First-principles data

| Formula | Symmetry | Case | measured | Theory | Cell volume per atom [A^3/atom] |
|---|---|---|---|---|---|
| Mg2Au5Al | Pbam | - | - | r²SCAN | 17.0 |
| HfSbTe | #71 | - | - | r2SCAN+rVV10 | 25.1 |
| Sn₈CrZn₇Cu₁₆S₃₂ | #5 | - | - | HSEsol | 19.6 |
| Cu16Cd8GeSi7Se24S8 | Cm | - | - | r2SCANh | 21.6 |
| AlLa₃ | #221 | - | - | r²SCAN | 31.0 |
| B2 YIn | Pm-3m | - | volume 27.65 Å³/atom (diffraction) | r²SCAN | 26.5 |
| NiLiSb₂ | #164 | - | - | r²SCAN | 20.1 |
| Pt₇Ni | #225 | - | - | r²SCAN | 14.9 |
| Hf₂CAs | #194 | - | - | r²SCAN | 15.8 |
| ordered Sb₂Se₀.₇₅S₂.₂₅ | #2 | - | - | r2SCAN+rVV10 | 25.4 |
| AlCo₆Mn₅ | #65 | - | - | r²SCAN | 11.4 |
| CoMn₂Ge | #44 | - | - | r²SCAN | 13.1 |
| AlWGe | #153 | - | - | r2SCAN+rVV10 | 14.8 |
| hexagonal InFeO₃ | - | - | volume 11.67 Å³/atom (296 K, diffraction) | HSEsol | 11.4 |
| IrCoV₆ | #200 | - | - | r²SCAN | 12.9 |
| SeF6 | R-3 | - | - | optB86b-vdW | 13.9 |
| Y7Cu2Te2 | Imm2 | - | - | r²SCAN | 27.3 |
| Nb24Si48N | C2 | no spin | - | r²SCAN | 14.5 |
| Ga₂TlSc₅ | #140 | - | - | r²SCAN | 21.8 |
| MnLaCaSbO₆ | #7 | - | - | r2SCAN+U | 12.9 |
| BaZnOTe | Cmcm | - | - | r2SCAN+rVV10 | 23.1 |
| monazite-type SrSeO₄ | - | - | volume 14.52 Å³/atom (diffraction) | r²SCAN | 14.6 |
| La2NiRh2 | Cmce | - | - | r²SCAN | 20.6 |
| SrTi2O5 | Cmcm | - | SrTi2O5 (Cmm2): volume 24.65 Å³/atom (diffraction) | r²SCAN | 12.2 |
| Zn4TeS3 | Pmm2 | - | - | HSE06+D3 | 21.1 |
| AlGdO₃ perovskite | - | - | volume 10.38 Å³/atom (295 K, diffraction) | r²SCAN | 10.4 |
| Pd₂Ni₁₃ | #2 | - | - | r²SCAN | 11.3 |
| NaCl-type BiHo | - | - | volume 30.20 Å³/atom (diffraction) | r²SCAN | 30.9 |
| Sr7CaRh8Te8O48 | C2 | - | - | r²SCAN | 13.9 |
| ilmenite-type TiNiO₃ | - | - | volume 10.11 Å³/atom (diffraction) | r2SCAN+U | 10.1 |
| Cu2ZnGeTe3Se | Cm | - | - | r2SCAN+rVV10 | 25.4 |
| CsCl-type PdSc | - | - | volume 17.69 Å³/atom (diffraction) | r2SCAN+rVV10 | 17.7 |